First-principles data

crystal	symmetry	system	functional	remark	result	experiment
WSSe	-	2D sheet	DFT-r2SCAN	-	computed bandgap 0.00 eV	-
NaMnF4	#14	(001) plane strained biaxially by +2%	DFT-PBE	-	average volume per atom 13.9 Å³ per atom	unstrained NaMnF4 (P21/c): volume 12.81 Å³/atom (diffraction)
HfTiN2	#12	-	DFT-r2SCAN	-	average volume per atom 10.6 Å³ per atom	-
ZrSnSe4	#74	(100) plane strained biaxially by -1%	DFT-PBEsol	-	density of states N(E) averaged over approximately E_F ± 0.4 eV 0.282 states/eV per atom	-
Mn8RuZn7Bi8	#225	-	DFT-PBE	-	unit-cell edge length a 12.46 Å	-
In2AlAsSb2	#44	(001) plane strained biaxially by -3%	SevenNet-0 (machine-learned potential)	-	average volume per atom 30.9 Å³ per atom	-
high-temperature hexagonal CsCuCl3	P63/mmc	-	PET-OMat-S (machine-learned potential)	-	formation energy per atom -1.27 eV per atom	-
Fe4Co3	R-3m	-	PW91	-	net magnetic moment μ 2.13 μB per atom	-
SiTi3Se8	#115	at 1 GPa	DFT (LDA)	-	average volume per atom 19.9 Å³ per atom	-
Rb5Cl4I	P4/mmm	at 1.5 GPa	MACE-MPA-0 (machine-learned potential)	-	average volume per atom 35.3 Å³ per atom	-
SnSSe	Cm	-	SevenNet-l3i5+D3(BJ) (machine-learned potential)	-	total energy with respect to the Cm configuration with 50% unlike-atom pairs 3.341 meV per atom	-
Mn3AgZn4	Cmmm	-	DFT (LDA)	-	density of states N(E) averaged over approximately E_F ± 0.2 eV 0.734 states/eV per atom; spin polarisation near the Fermi level -44.21 %; highest spin moment of any atom 2.735 μB	-
Hg3S2Te	P3m1	on the lattice of Cd3S2Te	DFT-PBEsol	-	compression modulus 58 GPa	-
Zn4SnSiO8	#216	-	DFT-PBE	-	computed min. direct gap 1.234 eV	-
PbFe2HfO6	R32	-	PET-OMat-S (machine-learned potential)	without LO-TO splitting	maximum zone-center phonon frequency (no LO-TO splitting) 653 1/cm	-
NiCu3	#65	(100) plane strained biaxially by +2.4%	DFT (LDA)	-	density of states N(E) averaged over approximately E_F ± 0.2 eV 0.489 states/eV per atom; Fermi velocity averaged over the Fermi surface 5.128 10⁵ m/s	-
GeC (germanium carbide)	#6	-1% strain applied along the [100] axis	DFT-r2SCAN	-	density of states N(E) averaged over approximately E_F ± 0.4 eV 0.190 states/eV per atom; strain-induced change in total energy 0.940 meV per atom; axial stress under uniaxial loading (tensile positive) -2.230 GPa	-
La2WO6	#121	(001) plane strained biaxially by -2%	DFT-PBEsol	-	strain-induced change in total energy 5.267 meV per atom; mean biaxial stress (tension positive) -2.442 GPa	-
NiAl2In	#10	(001) plane strained biaxially by -1.2%	DFT-PBE	-	average volume per atom 16.7 Å³ per atom	-
Ga5InP6	#156	-	DFT-PBEsol	-	computed min. direct gap 1.101 eV	-
Li5AgCl6	P-3m1	-1.5% uniaxial strain along [1-100]	DFT-PBEsol	-	average volume per atom 16.8 Å³ per atom	-
GeSc2Te4	#166	-	r²SCAN+rVV10	-	formation energy per atom -0.98 eV per atom	-
Mg2PCl	#160	(0001) plane strained biaxially by -1.2%	DFT-PBE	-	relative change in the (0001) interplanar spacing 1.333 %	-
AlIn3NSb3	R3m	-	DFT-PBEsol	-	crystal density 5.769 g/cm3; mean nearest-neighbor separation 2.326 Å; unit-cell edge length a 8.485 Å; c-axis length 10.40 Å; avg. NN distance at the N site (4 neighbors) 2.172 Å	-